According to HSE06@PBE, KMgLuN2 (P-4m2) (external pressure of 3 GPa) has a theoretical min. direct gap of 3.231 eV.
Experimentally, SnSSe (alloy, P-3m1) has a band gap of 1.59 eV (nanostructure, diffuse reflectance). According to GLLB-SC, SnSSe (Cc) (+1.6% [010] uniaxial strain) has a theoretical E_g of 2.97 eV.
As measured, VB2 (P6/mmm) has a band gap of 0 eV (a metal, no gap). At the PBEsol level, VB2 (P6_3/mmc) shows a theoretical E_g of 0.00 eV.
Experiment gives Sc2O3 (Ia-3) a formation enthalpy of -1909.9 kJ/mol (298 K). According to MACE-MPA-0+D3(BJ) (machine-learned potential), Sc2O3 (P-3m1) has a ΔE_f of -3.68 eV atom⁻¹.
At the PBEsol level, CsNaO8I2 (R-3m) (remark: without LO-TO splitting) shows a highest optical phonon frequency at Γ of 840 cm-1.
In the lab, unstrained SiO2 (α-quartz, P3121) shows a band gap of 8.9 eV. According to LDA, SiO2 (C2) (-2% (001) biaxial strain) has a theoretical E_g of 6.69 eV.
At the TPSS level, GeSnSbCl (Amm2) shows a near-Fermi-level density of states (DOS, window half-width ≈ 0.2 eV) of 0.444 states/eV per atom and a mean Fermi velocity ⟨v_F⟩ of 6.476 10⁵ m/s.
At the SevenNet-l3i5 (machine-learned potential) level, Cs3LaBr6 (Fm-3m) shows a ΔE_f of -1.96 eV atom⁻¹.
According to PW91, Co3NiSi8 (Cmmm) has a near-Fermi-level density of states (DOS, window half-width ≈ 0.4 eV) of 0.270 states/eV per atom.
At the PBE level, SrSn2Si2 (P-3m1) (+1.5% [0001] uniaxial strain) shows a mean ε_trans of -0.286 %.
At the PBE level, Cs2LaTa2O8 (P4/mmm) (+0.8% [100] uniaxial strain) shows a strain energy E_s of 0.562 meV per atom and a tension-positive uniaxial stress of 1.371 GPa.
At the PET-OMAD-S+D3(BJ) (machine-learned potential) level, PbGeAs2 (R3m) (remark: without LO-TO splitting) shows a highest optical phonon frequency at Γ of 281 cm-1.
As measured, unstrained NiSe (P63/mmc) has a volume of 15.51 Å³/atom (diffraction). According to PW91, NiSe (Fm-3m) (+1.5% (001) biaxial strain) has a mean atomic volume of 15.9 Å³ per atom.
At the EAM (force field) level, AgCu2Al (R-3m) shows a c11 of 136.1 GPa, a c12 of 85.31 GPa, a c13 of 63.61 GPa, a c33 of 125.7 GPa and a c44 of 2.43 GPa.
As measured, GaTe0.5Se0.5 (alloy, monoclinic, C2/m) has a band gap of 1.8 eV (nanostructure, photoluminescence). According to HSE06, ordered GaTe0.5Se0.5 (P-6m2) has a theoretical min. direct gap of 0.895 eV.
In the lab, Fe0.5Pd0.5 (alloy, Fm-3m) at ambient pressure shows a saturation moment per atom of 1.586 μB. According to r2SCAN, FePd (Pm-3m) (at 1.5 GPa) (remark: not the ground state) has a magnetic moment per atom of 1.75 μ_B/atom.
At the PBE level, LuAg2NiO4 (C2/m) shows a mean atomic volume of 13.7 Å³ per atom.
At the LDA level, B2NP (P-6m2) (remark: without LO-TO splitting) shows a highest optical phonon frequency at Γ of 1372 cm-1.
At the PBEsol level, In4As3Sb (Amm2) (-4.5% biaxial strain in the (001) plane, other dimensions held) shows a strain energy E_s of 48.15 meV per atom and a mean in-plane stress (negative in compression) of -6.345 GPa.
At the revPBE level, Y2ZnO4 (R3m) (-4.5% biaxial strain in (11-20), no Poisson relaxation) (remark: doubtful) shows a directional harmonic mean hole mass ⟨1/m_h*⟩⁻¹ of 2.026 mₑ.
According to PBEsol, PtCoNiAl (P4mm) has a near-Fermi-level density of states (DOS, window half-width ≈ 0.2 eV) of 0.996 states/eV per atom, a mean Fermi velocity ⟨v_F⟩ of 2.347 10⁵ m/s, a spin polarisation near the Fermi level of -45.38 % and a highest spin magnetic moment among all atomic sites of 1.323 μ_B.
At the GFN1-xTB (tight binding) level, SnSi5Ge6 (C2) shows an electron band mass of 0.34 mₑ.
At the PET-MAD-S 1.6 (machine-learned potential) level, ZrTi2PdSi4 (Pm) (-1.5% [010] uniaxial strain) shows a mean atomic volume of 15.7 Å³ per atom.
Measurements on CaMg2Sb2 (P-3m1) find a volume of 28.51 Å³/atom (diffraction). At the MS2 level, CaMg2Sb2 (P-3m1) shows a mean atomic volume of 28.4 Å³ per atom.
According to LDA, Hg3S2Te (C2) (P1 configuration, 27% heteroatomic pairs) has a total energy minus that of the C2 configuration in which 27% of pairs are unlike of 0.000 meV per atom.
According to PBEsol, Zr2Ge2TeO (P4mm) (external pressure of 2.5 GPa) (remark: doubtful: the average over energy may be far from the value at the Fermi level itself, and can even change the other way) has a near-Fermi-level density of states (DOS, window half-width ≈ 0.2 eV) of 0.168 states/eV per atom.
At the SevenNet-l3i5+D3(BJ) (machine-learned potential) level, AlN (+0.5% [0001] uniaxial strain) shows a strain energy E_s of 0.249 meV per atom and a tension-positive uniaxial stress of 1.530 GPa.
At the MACE-MPA-0 (machine-learned potential) level, CsCl-type LiAu (Pm-3m) (+2% (111) biaxial strain) shows a strain energy E_s of 4.519 meV per atom and a mean in-plane stress (negative in compression) of 2.256 GPa.
At the PET-OMat-S (machine-learned potential) level, ScMnCo (Imma) (+1.12% shear strain between [010] and [001]) (remark: not the ground state) shows a strain energy E_s of 0.367 meV per atom and a shear stress τ of 0.749 GPa.
At the LDA level, NaTaS3 (Amm2) shows a mean atomic volume of 21.2 Å³ per atom.
At the PBE level, InAl (Pm-3m) (on the lattice of InSn) shows a near-Fermi-level density of states (DOS, window half-width ≈ 0.2 eV) of 0.535 states/eV per atom and a mean Fermi velocity ⟨v_F⟩ of 12.30 10⁵ m/s.
According to PET-OMAD-S (machine-learned potential), a 2D slab of ZnGeCl6 (at the lattice parameters of ZnGeBr6) has a softest optical mode frequency at q = 0 (negative if unstable) of 65.79 cm-1.